Simulation summary

HgTe [No. 154]; GGA-PBE; volume: 33.8 Å^3/atom [lab value: HgTe (F-43m): volume 33.70 Å³/atom (diffraction)]
LaPdGa6 [P4/mmm]; GGA-PBE; volume: 19.6 Å^3/atom
ZrSiGe2 [No. 160]; GGA-PBEsol; volume: 24.4 Å^3/atom
B2 AgSc [No. 221]; GGA-PBEsol; volume: 19.4 Å^3/atom [lab value: volume 19.86 Å³/atom (diffraction)]
wurtzite CuI, +3% uniaxial strain along [0001]; LDA; volume: 25.5 Å^3/atom [lab value: unstrained CuI (P63mc): volume 28.51 Å³/atom (diffraction)]
HfMoSi2C4 [P3m1], -3% biaxial strain in the (0001) plane; r²SCAN; volume: 11.8 Å^3/atom
TiMo [No. 166], at 3 GPa; r²SCAN; volume: 15.9 Å^3/atom
B2 RuHf [No. 221]; rev-vdW-DF2; volume: 16.9 Å^3/atom [lab value: volume 16.77 Å³/atom (diffraction)]
SnGeSi [No. 44], -1.6% biaxial strain in the (100) plane; GFN1-xTB (tight binding); volume: 25.3 Å^3/atom
Tl4C2Ge [R3m]; rev-vdW-DF2; volume: 23.1 Å^3/atom
PbGeO3 [Pm-3m]; SevenNet-0+D3(BJ) (machine-learned potential); volume: 11.6 Å^3/atom [lab value: PbGeO3 (R-3): volume 17.08 Å³/atom (293 K, diffraction)]
Y3Sc4InN8 [Pm]; MACE-MPA-0 (machine-learned potential); volume: 12.9 Å^3/atom